First-principles data

| Formula | Space group | Case | Theory | Remark | Result | lab value |
|---|---|---|---|---|---|---|
| YWO<sub>4</sub> | C2/c | - | OFR2 | - | density of electronic states g(E) within roughly 0.4 eV on either side of the Fermi level 0.458 states/eV per atom | - |
| δ′-NbN | - | - | rMGGAC | - | density of electronic states g(E) within roughly 0.4 eV on either side of the Fermi level 0.177 states/eV per atom | - |
| MgCd<sub>2</sub>Ir<sub>2</sub>Ag | I4mm | - | PBEsol | - | density of electronic states g(E) within roughly 0.4 eV on either side of the Fermi level 0.494 states/eV per atom; largest normal-mode wavenumber at the simulation cell's Brillouin-zone center 295.7 cm^-1; excess enthalpy over a mechanical mixture of P4/mmm Mg<sub>3</sub>Ir<sub>2</sub>Ag and P4/mmm Cd<sub>3</sub>Ir<sub>2</sub>Ag -6.636 meV/atom | - |
| CaLa<sub>2</sub>Pd<sub>3</sub> | P4/mmm | - | mBEEF | - | density of electronic states g(E) within roughly 0.4 eV on either side of the Fermi level 0.553 states/eV per atom | - |
| La<sub>2</sub>YFe<sub>2</sub>RuSi<sub>6</sub> | C2/m | - | SG4 | - | density of electronic states g(E) within roughly 0.4 eV on either side of the Fermi level 0.688 states/eV per atom; excess enthalpy over a mechanical mixture of C2/m La<sub>2</sub>YFe<sub>3</sub>Si<sub>6</sub> and C2/m La<sub>2</sub>YRu<sub>3</sub>Si<sub>6</sub> 0.842 meV/atom | - |
| HfZrSn<sub>2</sub>Se<sub>8</sub> | P-1 | - | HSE06+D3(BJ) | - | density of electronic states g(E) within roughly 0.4 eV on either side of the Fermi level 0.090 states/eV per atom; excess enthalpy over a mechanical mixture of C2/m ZrSnSe<sub>4</sub> and C2/m HfSnSe<sub>4</sub> 0.208 meV/atom | - |
| HfAgGa | P-6m2 | - | r2SCAN | - | density of electronic states g(E) within roughly 0.4 eV on either side of the Fermi level 0.504 states/eV per atom; largest normal-mode wavenumber at the simulation cell's Brillouin-zone center 220.0 cm^-1 | - |
| Sn<sub>2</sub>S<sub>3</sub>Te | Pmn2<sub>1</sub> | - | rev-vdW-DF2 | - | density of electronic states g(E) within roughly 0.4 eV on either side of the Fermi level 0.170 states/eV per atom | - |
| CoNi<sub>3</sub>Si<sub>8</sub> | Pm-3m | uniaxial strain ε = -1.5% along [110] | PBEsol | - | density of electronic states g(E) within roughly 0.4 eV on either side of the Fermi level 0.171 states/eV per atom; E<sub>strain</sub> 1.980 meV/atom; uniaxial tensile stress (negative in compression) -3.296 GPa | - |
| MnAu<sub>7</sub> | I4/mmm | - | r2SCAN | - | density of electronic states g(E) within roughly 0.4 eV on either side of the Fermi level 0.317 states/eV per atom; largest normal-mode wavenumber at the simulation cell's Brillouin-zone center 151.7 cm^-1; maximum local spin moment 4.511 μ_B | - |
| Sn<sub>2</sub>Pt<sub>2</sub>S<sub>4</sub>Te<sub>3</sub>Se | Cm | - | rVV10 | - | density of electronic states g(E) within roughly 0.4 eV on either side of the Fermi level 0.249 states/eV per atom; Hill-averaged shear modulus G<sub>H</sub> 19.83 GPa; Young's modulus E in the Hill approximation 50.41 GPa; largest normal-mode wavenumber at the simulation cell's Brillouin-zone center 280.6 cm^-1; excess enthalpy over a mechanical mixture of P2/m SnPtS<sub>2</sub>Te<sub>2</sub> and P2/m SnPtS<sub>2</sub>Se<sub>2</sub> 3.585 meV/atom; Poisson's ratio ν<sub>H</sub> in the Hill approximation 0.271 | - |
| VReAs | P4/nmm | - | LDA | - | density of electronic states g(E) within roughly 0.4 eV on either side of the Fermi level 0.717 states/eV per atom | - |
| BaCo<sub>2</sub>Cu | Cm | - | PBEsol | - | density of electronic states g(E) within roughly 0.4 eV on either side of the Fermi level 0.813 states/eV per atom; spin polarization P close to the Fermi level -24.99 %; largest normal-mode wavenumber at the simulation cell's Brillouin-zone center 302.6 cm^-1; maximum local spin moment 1.252 μ_B | - |
| Sc<sub>3</sub>SiTe<sub>2</sub> | C2/m | - | PBEsol | doubtful: it relaxed to a cell whose proportions differ from the given one's by over 8% | density of electronic states g(E) within roughly 0.4 eV on either side of the Fermi level 0.403 states/eV per atom; largest normal-mode wavenumber at the simulation cell's Brillouin-zone center 348.8 cm^-1 | - |
| HfTaPt<sub>10</sub> | C2/m | - | vdW-DF | - | density of electronic states g(E) within roughly 0.4 eV on either side of the Fermi level 0.727 states/eV per atom | - |
| MnAu4 | C2/m | - | WC | not the ground state | density of electronic states g(E) within roughly 0.4 eV on either side of the Fermi level 0.390 states/eV per atom; maximum local spin moment 4.025 μ_B | MnAu4 (I4/m): ordered moment 4.15 μB (for Mn) |
| CaAg<sub>3</sub>Au<sub>2</sub> | Imm2 | - | r²SCAN-L | - | density of electronic states g(E) within roughly 0.4 eV on either side of the Fermi level 0.378 states/eV per atom; excess enthalpy over a mechanical mixture of F-43m CaAu<sub>5</sub> and F-43m CaAg<sub>5</sub> -46.83 meV/atom | - |
| RbK2WS4 | I-42m, #121 | - | PBEsol | - | density of electronic states g(E) within roughly 0.4 eV on either side of the Fermi level 0.530 states/eV per atom; largest normal-mode wavenumber at the simulation cell's Brillouin-zone center 426.8 cm^-1 | - |
| Ta3RuV2N6 | P-6 | - | HSE06 | - | density of electronic states g(E) within roughly 0.4 eV on either side of the Fermi level 0.397 states/eV per atom | - |
| SrGaB<sub>2</sub>O<sub>6</sub> | R-3 | - | HSE06 | - | density of electronic states g(E) within roughly 0.4 eV on either side of the Fermi level 0.418 states/eV per atom | - |
| Y4GaSi3 | Cm | - | r2SCAN | - | density of electronic states g(E) within roughly 0.4 eV on either side of the Fermi level 0.535 states/eV per atom; largest normal-mode wavenumber at the simulation cell's Brillouin-zone center 326.9 cm^-1; excess enthalpy over a mechanical mixture of Cmcm YGa and Cmcm YSi -17.03 meV/atom | - |
| Mn<sub>6</sub>Zn<sub>2</sub>CN | Fm-3m | - | mBEEF | - | density of electronic states g(E) within roughly 0.4 eV on either side of the Fermi level 0.367 states/eV per atom; spin polarization P close to the Fermi level -29.32 %; maximum local spin moment 3.565 μ_B; excess enthalpy over a mechanical mixture of Pm-3m Mn<sub>3</sub>ZnC and Pm-3m Mn<sub>3</sub>ZnN -3.626 meV/atom | - |
| Ba<sub>2</sub>CoAgN | P4/mmm | - | HISS | - | density of electronic states g(E) within roughly 0.4 eV on either side of the Fermi level 0.407 states/eV per atom | - |
| spinel MgV2O4 | Fd-3m | +3% biaxial strain in the (001) plane | r²SCAN+D3(BJ)-ATM | not the ground state | density of electronic states g(E) within roughly 0.4 eV on either side of the Fermi level 0.371 states/eV per atom; spin polarization P close to the Fermi level 99.48 %; maximum local spin moment 1.640 μ_B; E<sub>strain</sub> 0.815 meV/atom; average in-plane stress (tensile positive) 1.573 GPa | MgV2O4 (Fd-3m): ordered moment 0.47 μB (for V, the component along c, at a low temperature, by neutron diffraction, on a single crystal) |